formula & symmetry & system & method & remark & result & measured \\
\hline
calcium yttrium aluminate & I4mm, #107 & - & GGA-PBEsol & - & calculated electronic band gap 3.52 eV & - \\
CaC2-I & I4/mmm & - & GGA-PBE & - & lowest zone-center optical phonon frequency (negative if imaginary) 213.7 1/cm; mean electronic dielectric constant ε∞ 3.956 & - \\
GeSnO4 & Cmmm & - & rigid-ion Morse (force field) & - & incompressibility 247 GPa & - \\
tetragonal stannous oxide & - & +2.4% [001] uniaxial strain & DFT-LDA & - & electronic density of states near the Fermi level (within about 0.2 eV) 0.053 states/eV per atom; E_strain 0.963 meV/atom; longitudinal stress in uniaxial tension (+) or compression (−) 0.988 GPa & - \\
ordered In0.75Ga0.25Se & P3m1, #156 & - & PBE+D3 & - & calculated Eg^dir 0.260 eV & - \\
NaLiV2O4 & P-3m1, #164 & - & PET-MAD-S 1.6 (machine-learned potential) & - & lowest zone-center optical phonon frequency (negative if imaginary) 98.60 1/cm & - \\
Ca2VFeO5 & Cc, #9 & - & PBE+U & - & maximum atom-resolved spin moment 4.150 Bohr magnetons & - \\
AgAl & P-6m2 & +0.8% biaxial strain in the (0001) plane & GGA-PBEsol & - & lattice strain perpendicular to the (0001) planes -0.536 % & - \\
TiSi2O6 & C2 & -1% uniaxial strain along [010] & LAK & - & mean atomic volume 14.1 Å³/atom & - \\
Cd4SSeTe2 & Pm & -0.5% uniaxial strain along [010] & PET-MAD-S 1.6 (machine-learned potential) & - & mean atomic volume 31.0 Å³/atom & - \\
cubic perovskite caesium calcium chloride & Pm-3m, #221 & +3% equibiaxial strain in (110), other strain components zero & HSEsol & - & calculated Eg^dir 6.450 eV & - \\
NbW2Si6 & Fmmm, #69 & +1% [001] uniaxial strain & GGA-PBEsol & - & calculated electronic band gap 0.00 eV & - \\
PdNi & R-3m & - & PW91 & - & magnetization M 0.52 μB/atom & - \\
ScZnAlO4 & R3m, #160 & +1.5% equibiaxial strain in (0001), other strain components zero & PET-OMat-S (machine-learned potential) & - & E_strain 5.807 meV/atom; mean in-plane stress σ∥ (positive = tensile) 5.387 GPa & - \\
hafnium pentatelluride & - & 2D form, ε_biax = +3% in plane & LAK & - & calculated electronic band gap 0.00 eV & - \\
Na4SeSO8 & F222, #22 & -2.4% [100] uniaxial strain & GGA-PBEsol & - & mean atomic volume 13.2 Å³/atom & - \\
ε-ZrH2 & I4/mmm & at 8 GPa & PW91 & - & mean atomic volume 8.7 Å³/atom & ZrH2 (I4/mmm) at ambient pressure: volume 9.09 Å³/atom (diffraction) \\
KLaC2O6 & Cm & +1.5% biaxial strain in the (001) plane & GGA-PBEsol & - & E_strain 1.244 meV/atom; mean in-plane stress σ∥ (positive = tensile) 1.224 GPa & - \\
Mo2Cr2CN3 & P3m1, #156 & - & GGA-PBE & doubtful & ΔEf -0.36 eV atom⁻¹ & - \\
Ge3ZrSn2O9 & P-3m1, #164 & - & GGA-PBE & - & mean atomic volume 14.2 Å³/atom & - \\
Hg2GeSe4 & I-4, #82 & - & r2SCAN meta-GGA & - & lattice parameter a 5.763 Å; c-axis lattice parameter 11.48 Å; calculated density 6.875 g/cm³; mean NN distance 2.471 Å; d_min(Ge–first shell) 2.381 Å; maximum distance from Ge to its first-shell neighbors 2.381 Å & a = 5.679 Å (tetragonal, low-temperature modification), density 7.2 g/cm³ (tetragonal, low-temperature modification, calculated from X-ray cell) \\
potassium niobium oxide & Pm-3m, #221 & - & GGA-PBE & - & calculated Eg^dir 2.231 eV & - \\
zinc-blende CdS & F-43m & -1% biaxial strain in the (110) plane & B3PW91 & - & calculated electronic band gap 2.33 eV & unstrained CdS (sphalerite, F-43m): band gap 2.4 eV \\
Fe7Co & Cmmm, #65 & [010], [001] shear strain component = +3.6% & GGA-PBE & - & mean NN distance 2.457 Å; d_min(Co–first shell) 2.450 Å; maximum distance from Co to its first-shell neighbors 2.464 Å & - \\